Computed values

Formula & Space group & System & Functional & Remark & Result & measured \\
\hline
MgCdIn4S8 & No. 216 & - & DFT (r2SCAN) & - & electron effective mass 0.17 m_e & - \\
Hf4ZrTiN6 & C2/m & - & PET-OMat-S (machine-learned potential) & - & shear modulus (Hill average) 135.8 GPa; Young's modulus (Hill average) 344.2 GPa; highest zone-centre vibration of the computed cell 531.8 cm⁻¹; energy of mixing from Hf2ZrN3 and Hf2TiN3 in the Immm structure 4.396 meV/atom; Poisson's ratio (Hill average) 0.268; longitudinal speed of sound in a polycrystal 6.149 km/s & - \\
MgV2O6 & No. 12 & (010) face, 6.9-Å-thick slab & DFT-PBEsol & - & mean distance to the nearest neighbour 1.720 Å; distance between the film's outermost nuclei 5.813 Å; shortest distance between two atoms 1.633 Å & - \\
SnGeSeS & - & 2D slab & DFT (LDA) & doubtful: it includes the strain energy of another functional's geometry & energy of mixing from SnGeSe2 and SnGeS2 as such sheets 25.97 meV/atom & - \\
YSc3InN5 & No. 160 & neutral Y on the Sc site (site 2 of 3), 30-atom supercell, referenced to the pure elements & DFT-PBEsol & - & formation energy 0.5 eV & - \\
RuNiAl2 & No. 123 & at a (001) biaxial strain of -3% & DFT-PBEsol & - & density of states within about 0.4 eV of the Fermi level 0.400 states/eV per atom & - \\
TaNbAl6 & No. 65 & substitutional Hf on the Nb site, -0.75% biaxial strain in the (010) plane ({001} in the parent tetragonal cell), 1/4 doping & DFT-PBEsol & - & density of states within about 0.4 eV of the Fermi level 0.195 states/eV per atom & - \\
CrFeSb2 & No. 164 & - & PET-OMat-S (machine-learned potential) & - & bulk modulus 81 GPa & - \\
TiPdGe & No. 189 & (10-10) face, 15.1-Å-thick slab & PET-OMAD-S (machine-learned potential) & - & surface energy 1.9 J/m2 & - \\
InMnPCl & No. 160 & 2D slab, 2 layers thick & rev-vdW-DF2 & doubtful & work function 5.2 eV & - \\
Ta2O5 & No. 59 & - & HSE06@PBE & - & calculated band gap 4.0 eV & Ta2O5 (phase not stated): band gap 4.2 eV (300 K) \\
Al2AsP & No. 115 & - & r2SCAN+D3(BJ) & - & energy of mixing from AlAs and AlP in the F-43m structure 6.648 meV/atom & - \\
Ga5As4Sb & No. 44 & (010) face, 10.2-Å-thick slab & PBE+D3 & doubtful: it includes the strain energy of another functional's geometry & surface energy 0.7 J/m2 & - \\
Sc3In2GaN6 & No. 12 & - & hybrid DFT (HSE06) & - & calculated band gap 1.3 eV & - \\
rutile-type SiO2 & - & (101) face, 11.3-Å-thick slab & HSE06@PBE & - & ionization potential 8.4 eV & SiO2 (amorphous): ionisation energy 9.4 eV \\
GaVC2 & R3m & (11-20) surface, 8.2 Å film & DFT-PBEsol & - & ionization potential 4.5 eV & - \\
2H-SiC & P63mc & (10-10) surface, 10.7 Å film, hydrogen-capped & HSE06@PBE & - & electron affinity 1.8 eV & - \\
L12 Pt3Pb & No. 221 & neutral missing Pt atom, 32-atom simulation cell & DFT (r2SCAN) & - & density of states within about 0.4 eV of the Fermi level 0.298 states/eV per atom & - \\
TiVP2Te6 & No. 5 & 2D slab, layer number N = 1 & DFT (LDA) & - & work function 4.6 eV & - \\
AgLiCl2 & No. 166 & (10-10) face, 4.3-Å-thick slab & HSE06@PBE & - & calculated smallest direct gap 2.966 eV & - \\
In2NAs & Pmn21 & (100) surface, 3.9 Å film & DFT (r2SCAN) & - & electron affinity 3.5 eV & - \\
Sc2GaAlO6 & No. 146 & - & DFT-PBE & - & calculated band gap 4.5 eV & - \\
TiTaSi4 & - & (110) film, about 8 Å thick (on the ordered crystal's own axes), with Ge for the outermost Si & DFT (LDA) & - & work function 4.5 eV & - \\
Ge & Ia-3 & - & DFT-PBEsol & - & volume 21 Å³/atom & Ge (Fd-3m): volume 22.64 Å³/atom (298 K, diffraction) \\
hexagonal close-packed Re & - & (11-20) face, 4.1-Å-thick slab & DFT-PBE & - & density of states within about 0.2 eV of the Fermi level 1.177 states/eV per atom & - \\
In2Al3P2As3 & R3m & (11-20) surface, 4.0 Å film & DFT (LDA) & - & ionization potential 5.7 eV & - \\
Na2HCl & No. 12 & substitutional Se on the Cl site, in-plane biaxial strain of +0.5%, (10-10) orientation (pseudocubic {211}), 1-in-9 substitution & DFT-PBE & - & net spin moment of the cell 0.999 μB; largest spin moment on one atom 0.472 μB & - \\
VTaC2 & No. 166 & - & DFT (r2SCAN) & - & formation energy -0.6 eV/atom & - \\
GeSi3O8 & No. 65 & (100) face, 9.1-Å-thick slab & PBEsol+D3(BJ) & - & electron affinity 5.0 eV & - \\
AuBe & P213 & (001) surface, 11.6 Å film & DFT (LDA) & - & work function 5.1 eV & - \\
TaRuCoAl & No. 99 & (110) face, 4.4-Å-thick slab & MACE-MPA-0 (machine-learned potential) & - & surface energy 2.0 J/m2 & - \\
Mg4ZnO5 & No. 166 & substitutional Au on the Zn site, 1 in every 4 substituted & optB88-vdW & - & calculated widest gap near the Fermi level 0.854 eV; calculated gap between filled and empty levels 0.224 eV & - \\